SevenNet-0 (machine-learned potential) predicts that ordered Sc0.6Al0.4N (C2/m) has a Voigt–Reuss–Hill shear modulus of 119.0 GPa and a Young's modulus (Voigt–Reuss–Hill average) of 307.6 GPa.
PET-OMat-S (machine-learned potential) predicts that In5AlAs4P2 (Pmm2) has a Voigt–Reuss–Hill shear modulus of 29.18 GPa, a Young's modulus (Voigt–Reuss–Hill average) of 74.17 GPa, a frequency of the highest optical mode at Γ in the computed cell of 350.2 cm⁻¹, an In5AlP6–In5AlAs6 mixing energy (Pmm2 endmembers as reference) of 5.717 meV/atom, a Poisson's ratio (Voigt–Reuss–Hill average) of 0.271 and a Vickers hardness (empirical model) of 4.406 GPa.
PET-OMat-S (machine-learned potential) predicts that NbW2Mo2 (Fmm2) has a Voigt–Reuss–Hill shear modulus of 106.1 GPa and a Young's modulus (Voigt–Reuss–Hill average) of 279.0 GPa.
SevenNet-l3i5 (machine-learned potential) predicts that CeZr3O8 (Pm-3m) has a Voigt–Reuss–Hill shear modulus of 88.97 GPa, a Young's modulus (Voigt–Reuss–Hill average) of 234.3 GPa, a frequency of the highest optical mode at Γ in the computed cell of 642.7 cm⁻¹, a Poisson's ratio (Voigt–Reuss–Hill average) of 0.317, a speed of sound (longitudinal, polycrystalline) of 7.255 km s⁻¹ and a polycrystalline shear wave velocity of 3.759 km s⁻¹.
PET-OMat-S (machine-learned potential) predicts that Al5Ga3B2As10 (R3m) has a Voigt–Reuss–Hill shear modulus of 42.48 GPa, a Young's modulus (Voigt–Reuss–Hill average) of 106.1 GPa, a single-crystal elastic constant C11 of 127.7 GPa, a single-crystal elastic constant C12 of 43.10 GPa, a single-crystal elastic constant C13 of 34.42 GPa and a single-crystal elastic constant C33 of 156.0 GPa.
MACE-MPA-0 (machine-learned potential) gives YScInAlO6 (R3) a Voigt–Reuss–Hill shear modulus of 72.21 GPa, a Young's modulus (Voigt–Reuss–Hill average) of 189.5 GPa, a single-crystal elastic constant C11 of 292.5 GPa, a single-crystal elastic constant C12 of 146.3 GPa, a single-crystal elastic constant C13 of 101.1 GPa and a single-crystal elastic constant C33 of 245.7 GPa.
SevenNet-0 (machine-learned potential) gives Ge2SnN4 (Cc) a Voigt–Reuss–Hill shear modulus of 60.43 GPa, a Young's modulus (Voigt–Reuss–Hill average) of 158.0 GPa and a frequency of the highest optical mode at Γ in the computed cell of 764.6 cm⁻¹.
GGA-PBEsol predicts that BaSrScTaO6 (F-43m) has a Voigt–Reuss–Hill shear modulus of 98.99 GPa, a Young's modulus (Voigt–Reuss–Hill average) of 247.3 GPa, a frequency of the highest optical mode at Γ in the computed cell of 835.1 cm⁻¹, a Poisson's ratio (Voigt–Reuss–Hill average) of 0.249, a speed of sound (longitudinal, polycrystalline) of 6.646 km s⁻¹ and a polycrystalline shear wave velocity of 3.842 km s⁻¹.
PET-MAD-S 1.6+D3(BJ) (machine-learned potential) gives Sb2SSeTe (R3m) a Voigt–Reuss–Hill shear modulus of 19.70 GPa, a Young's modulus (Voigt–Reuss–Hill average) of 50.21 GPa, a single-crystal elastic constant C11 of 76.95 GPa, a single-crystal elastic constant C12 of 26.77 GPa, a single-crystal elastic constant C13 of 24.26 GPa and a single-crystal elastic constant C33 of 43.18 GPa.
PET-OMat-S+D3(BJ) (machine-learned potential) gives Al5Ga3Te2Se3S3 (P3m1) a Voigt–Reuss–Hill shear modulus of 18.56 GPa, a Young's modulus (Voigt–Reuss–Hill average) of 46.33 GPa, a single-crystal elastic constant C11 of 88.13 GPa, a single-crystal elastic constant C12 of 21.89 GPa, a single-crystal elastic constant C13 of 10.93 GPa and a single-crystal elastic constant C33 of 38.03 GPa.
MACE-MPA-0 (machine-learned potential) predicts that Co3Pt2Al (P2/m) has a Voigt–Reuss–Hill shear modulus of 90.89 GPa, a Young's modulus (Voigt–Reuss–Hill average) of 237.8 GPa and a Poisson's ratio (Voigt–Reuss–Hill average) of 0.308.
GGA-PBE gives cubic GaP a Voigt–Reuss–Hill shear modulus of 49.60 GPa, a Young's modulus (Voigt–Reuss–Hill average) of 121.9 GPa, a single-crystal elastic constant C11 of 122.0 GPa, a single-crystal elastic constant C12 of 51.44 GPa, a single-crystal elastic constant C44 of 62.35 GPa and a Poisson's ratio (Voigt–Reuss–Hill average) of 0.229. In experiments on it, the shear modulus is 55.3 GPa (isotropic average of measured elastic constants), the Young's modulus is 142 GPa, the C11 is 141.2 GPa (zincblende, single crystal, 300 K, n-type, 1-8e16 cm-3), the C12 is 62.03 GPa, the C44 is 70.33 GPa (single crystal, 300 K) and the Poisson's ratio is 0.31 (single crystal).
PET-MAD-S 1.6 (machine-learned potential) predicts that Ga4Al2Sb2PN3 (Pm) has a Voigt–Reuss–Hill shear modulus of 33.76 GPa, a Young's modulus (Voigt–Reuss–Hill average) of 88.50 GPa and a frequency of the highest optical mode at Γ in the computed cell of 757.4 cm⁻¹.
MACE-MPA-0 (machine-learned potential) gives ordered In0.4Al0.6As (C2) a Voigt–Reuss–Hill shear modulus of 27.30 GPa, a Young's modulus (Voigt–Reuss–Hill average) of 72.10 GPa and a frequency of the highest optical mode at Γ in the computed cell of 335.4 cm⁻¹.
MACE-MPA-0 (machine-learned potential) gives Na2LiGa3S3Se3 (P31m) a Voigt–Reuss–Hill shear modulus of 15.88 GPa, a Young's modulus (Voigt–Reuss–Hill average) of 42.18 GPa, a frequency of the highest optical mode at Γ in the computed cell of 266.1 cm⁻¹, a LiGaSSe–NaGaSSe mixing energy (P3m1 endmembers as reference) of 8.102 meV/atom, a Poisson's ratio (Voigt–Reuss–Hill average) of 0.328 and a speed of sound (longitudinal, polycrystalline) of 3.877 km s⁻¹.
PET-OMAD-S (machine-learned potential) gives GaAlSbAs (Pm) a Voigt–Reuss–Hill shear modulus of 32.55 GPa, a Young's modulus (Voigt–Reuss–Hill average) of 81.75 GPa, a frequency of the highest optical mode at Γ in the computed cell of 340.4 cm⁻¹, a GaAlSb2–GaAlAs2 mixing energy (R3m endmembers as reference) of 24.56 meV/atom, a Poisson's ratio (Voigt–Reuss–Hill average) of 0.256 and a Vickers hardness (empirical model) of 4.915 GPa.